First-principles data

| compound | symmetry | case | expt. | method | remark | result |
|---|---|---|---|---|---|---|
| alpha-aluminium hydride | - | - | AlH3 (Pnnm): volume = 9.52 Å³/atom (293 K, diffraction) | DFT (PBE) | - | atomic volume 8.9 A^3/atom |
| NbGa3 | No. 139 | - | - | optB88-vdW | - | electronic density of states near the Fermi level (within about 0.2 eV) 0.170 states/eV per atom; avg. Fermi velocity vF 3.258 10⁵ m/s |
| NaNCO | No. 160 | - | - | DFT (r2SCAN) | - | CBM effective mass 0.63 m₀ |
| half-Heusler TiIrSb | No. 216 | - | - | DFT (LDA) | - | atomic volume 18.5 A^3/atom |
| rutile germanium oxide | - | +0.5% biaxial strain parallel to (001) | - | rigid-ion Morse (force field) | - | strain energy per atom 0.726 meV/atom; direction-averaged in-plane stress σip (positive for tension) 2.436 GPa |
| hexagonal close-packed zirconium | - | 4.5 GPa | Zr (P63/mmc) at ambient pressure: density = 6.51 g/cm³; Zr (α, P63/mmc) at ambient pressure: a = 3.23, c = 5.14 Å | DFT (PBEsol) | - | lattice constant a 3.132 angstrom; cell parameter along the c axis 5.069 angstrom; theoretical density 7.035 g/cc; mean nearest-neighbor separation 3.113 angstrom; minimum distance from Zr to its nearest neighbors 3.113 angstrom; distance from Zr to its farthest first-shell neighbor 3.132 angstrom |
| VZrTiN3 | No. 107 | lattice fixed to that of HfZrTiN3 | - | DFT (PBEsol) | - | electronic density of states near the Fermi level (within about 0.2 eV) 0.618 states/eV per atom; spin polarization P close to the Fermi level 25.91 %; largest on-site spin moment 0.643 Bohr magnetons |
| cubic dimagnesium silicide | - | uniaxial strain ∥ [001]: +3% | unstrained Mg2Si (Fm-3m): bulk modulus = 55 GPa (Voigt average from measured stiffnesses) | DFT (PBEsol) | - | bulk elastic modulus 52 GPa |
| half-Heusler ScPdSb | - | - | - | DFT (PBEsol) | without LO-TO splitting | top zone-centre optical mode 219 1/cm |
| B2NAs | P-4m2 | at 9 GPa | - | B3LYP | - | computed Eg^dir 1.508 eV |
| θ-tantalum(III) nitride | - | uniaxial strain ∥ [1-100]: +0.75% | unstrained TaN (P-6m2): volume = 10.78 Å³/atom (diffraction) | PET-OMat-S (machine-learned potential) | - | atomic volume 11.0 A^3/atom |
| Pd2In3 | P-3m1 | - | - | DFT (PBEsol) | - | elastic stiffness coefficient c33 207.7 GPa; elastic stiffness coefficient c44 43.70 GPa; Voigt-Reuss-Hill Poisson ratio ν_VRH 0.315; longitudinal sound speed in the polycrystalline material 4.240 km s⁻¹; shear sound speed (polycrystalline) 2.203 km s⁻¹; elastic Debye temperature θD 272.1 K |
| ScAl2N3 | P3m1 | - | - | PBE0 | - | computed electronic band gap 4.96 eV |
| LiTiO2 | No. 141 | lattice fixed to that of LiInO2 | - | DFT (PBE) | - | computed electronic band gap 0.00 eV |
| ordered In0.25Ga0.25Al0.5N | No. 82 | - | - | DFT (PBEsol) | - | lattice constant a 4.564 angstrom; cell parameter along the c axis 9.055 angstrom; theoretical density 5.186 g/cc; mean nearest-neighbor separation 1.934 angstrom |
| 211 MAX phase Ti2AlC | - | 15 GPa | - | DFT (PBEsol) | - | relative volume change -8.229 % |
| W2NbCN2 | No. 156 | - | - | PET-OMat-S (machine-learned potential) | - | elastic stiffness coefficient c44 163.8 GPa; Voigt-Reuss-Hill Poisson ratio ν_VRH 0.258; longitudinal sound speed in the polycrystalline material 6.831 km s⁻¹; shear sound speed (polycrystalline) 3.904 km s⁻¹; elastic Debye temperature θD 585.4 K |
| Ti2RuAl | No. 123 | lattice fixed to that of Ti2RuCu | - | DFT (PBEsol) | - | ρ(300 K) 44.8 μΩ-cm |
| Mo3Al | No. 221 | - | - | EAM (force field) | without LO-TO splitting | top zone-centre optical mode 240 1/cm |
| Zn2SeO | No. 115 | - | - | PET-OMAD-S (machine-learned potential) | doubtful: the cell and its end members may not have kept one structure | mixing enthalpy with respect to F-43m ZnSe and F-43m ZnO 150.1 meV/atom |
| δ′-niobium(III) nitride | No. 194 | +2.4% equibiaxial strain in (0001), other strain components zero | NbN (Fm-3m): plasma energy = 7.17 eV (film, 295 K, Drude-Lorentz fit to published optical spectra), plasma energy = 8.89 eV (film, Drude-Lorentz fit to a published dielectric function) | DFT (PBEsol) | - | electronic density of states near the Fermi level (within about 0.2 eV) 0.233 states/eV per atom; avg. Fermi velocity vF 4.656 10⁵ m/s; directionally averaged bare plasma frequency 3.559 eV; basal-plane Drude plasma energy ħω_p 3.309 eV; c-axis unscreened plasma energy 4.011 eV; direction-averaged ρλ 19.44 10⁻¹⁶ Ω m² |
| TiTaC | P3m1 | - | - | DFT (PBEsol) | - | enthalpy of formation -0.65 eV atom⁻¹ |
| zincite (zinc monoxide) | - | - | band gap = 3.35 eV (wurtzite, 300 K, direct) | HSEsol | - | computed Eg^dir 2.404 eV |
| WMoC | No. 160 | - | - | DFT (PBEsol) | - | lowest optical-branch frequency at the BZ center (negative for an imaginary mode) 146.0 1/cm; phonon contribution to the basal-plane electrical resistivity at 300 K 10.73 μΩ-cm; phonon resistivity ρph parallel to c at T = 300 K 16.34 μΩ-cm; e-ph coupling constant 0.446; 300 K electron mean free path 7.093 nm |